| Crystal | Symmetry | Functional | Unit cell dimension a [Å] | Lattice parameter c [Å] | measured |
|---|---|---|---|---|---|
| TiCrP | P-62m | r²SCAN | 6.380 | 3.231 | a = 6.4, c = 3.29 Å (diffraction) |